First-principles data

Within HSE06@PBE, hexagonal ordered Ge1.5Si1.5N4 (P-6) (ε_[11-20] = -1%, uniaxial) is found to have a computed smallest direct gap of 4.807 eV.

Within LDA, Al4NPAs2 (Pmm2) is found to have a density of states within about 0.2 eV of the Fermi level of 0.203 states/eV per atom.

monoclinic ordered Hf0.75Zr0.25N (C2/m) (-1% (010) biaxial strain) was studied in GGA-PBE, where its volume equals 11.6 Å³/atom.

Within r²SCAN, orthorhombic ScYAl2O6 (Imm2) (remark: without LO-TO splitting) is found to have a highest zone-center phonon of 777 cm-1.

Within MACE-MPA-0 (machine-learned potential), Ba3LaBi2 (Immm) is found to have a volume of 42.5 Å³/atom.

Within LDA, trigonal ordered AlP0.5As0.5 (P3m1) (-1% (0001) biaxial strain) is found to have an energy relative to the unstrained cell of 2.407 meV/atom and a mean in-plane stress, positive in tension of -1.851 GPa.

Within SevenNet-l3i5 (machine-learned potential), tetragonal ordered W0.75Mo0.25O3 (P4) (ε_[001] = -2%, uniaxial) is found to have an energy relative to the unstrained cell of 3.742 meV/atom and a uniaxial stress, positive in tension of -4.534 GPa.

Within GW (G0W0@PBE), hexagonal YAlN2 (P-6m2) is found to have a computed band gap of 1.02 eV.

ZrSeTe (P-6m2) was studied in PBE+D3(BJ), where its volume equals 26.5 Å³/atom.

Within GGA-PBEsol, trigonal Cd4As2S (P3m1) (-2% (0001) biaxial strain) is found to have a strain normal to the (0001) plane of 1.047 %.

Within PBE+U, orthorhombic MgV2Nb2O9 (Cmc21) is found to have a formation energy of -2.81 eV/atom.

rhombohedral In2GaAl2P5 (R3m) (ε_[1-100] = +1.2%, uniaxial) was studied in r²SCAN, where its computed band gap equals 1.46 eV.

HfSnO4 (Cmmm) (+0.8% biaxial strain in the (001) plane) was studied in CHGNet 0.3.0+D3(BJ) (machine-learned potential), where its energy relative to the unstrained cell equals 1.373 meV/atom and its mean in-plane stress, positive in tension equals 2.106 GPa.

beta-Sn (I41/amd) (-2.4% uniaxial strain along [110]) was studied in GFN1-xTB (tight binding) (remark: without LO-TO splitting), where its highest zone-center phonon equals 212 cm-1. When Sn (β-Sn, I41/amd) is measured, the highest zone-centre phonon is 126.6 cm⁻¹ (Γ5 mode, zero-pressure value of fit to pressure data, Raman spectroscopy).

Within Stillinger-Weber (force field), Hg2ZnS2Se (Imm2) is found to have a bulk modulus of 70 GPa.

Within GGA-PBEsol, orthorhombic GeTeO4 (Cmmm) (pressure: 10 GPa) is found to have a volume of 11.3 Å³/atom.

Al2PBr (R3m) was studied in PBEsol+D3, where its formation energy equals -0.25 eV/atom.

Within SevenNet-0 (machine-learned potential), MgZn5O6 (C222) (+3% uniaxial strain along [001]) is found to have an energy relative to the unstrained cell of 1.864 meV/atom and a uniaxial stress, positive in tension of 1.717 GPa.

orthorhombic GeO2 (Ima2) was studied in GLLB-SC (remark: doubtful), where its hole mass (harmonic mean over directions) equals 6.676 m_e.

Within rev-vdW-DF2, trigonal WHf3Se2Te6 (P3m1) is found to have a formation energy of -0.61 eV/atom.

BaTiO3 (Amm2) was studied in SCAN, where its volume equals 12.9 Å³/atom. Experiment gives it a volume of 12.85 Å³/atom (diffraction).

Within SevenNet-0 (machine-learned potential), Pb2HfTiO6 (Fm-3m) (+1.2% uniaxial strain along [110]) is found to have a volume of 13.5 Å³/atom.

Within PBE0@PBE, monoclinic Hg2SO4 (P2/c) (-3% (001) biaxial strain) is found to have a computed smallest direct gap of 4.715 eV.

Within r²SCAN, cubic Y2O3 (Ia-3) (remark: doubtful) is found to have a hole mass (harmonic mean over directions) of 4.448 m_e.

Within GGA-PBEsol, monoclinic Fe2OS (C2/m) is found to have a magnetic moment of 0.00 μB/atom.

W2MoSi6 (C222) (+1.5% biaxial strain in the (001) plane, other dimensions held) was studied in GGA-PBEsol, where its energy relative to the unstrained cell equals 9.289 meV/atom and its mean in-plane stress, positive in tension equals 7.296 GPa.

Within r²SCAN, cubic SrF2 (Fm-3m) is found to have a volume of 16.2 Å³/atom. Measurements on it find a volume of 15.54 Å³/atom (diffraction).

PdAu7 (Cmmm) (-3% uniaxial strain along [100]) was studied in GGA-PBEsol, where its longest distance from Au to its first shell of neighbours equals 2.919 Å and its mean transverse strain equals 1.273 %.

Within LDA, tetragonal NaAg2PS4 (I-4) is found to have an energy relative to the I-42m order of 49.23 meV/atom.

tetragonal CsTiICl2 (P4/mmm) (ε_[100] = -0.75%, uniaxial) was studied in GGA-PBEsol, where its magnetic moment equals 0.40 μB/atom.

Within GGA-PBEsol, cubic Pb3HgNbP4 (P-43m) (pressure: 8 GPa) is found to have a lattice constant a of 6.063 Å, a density of 7.741 g/cm³, a mean distance to the nearest neighbour of 2.525 Å and a mean distance from the Nb site to its 4 nearest neighbours of 2.308 Å.

Within r²SCAN, tetragonal NbSiC2 (P-4m2) is found to have a density of states at the Fermi level of 0.665 states/eV per atom and a mean Fermi velocity of 3.455 10⁵ m/s.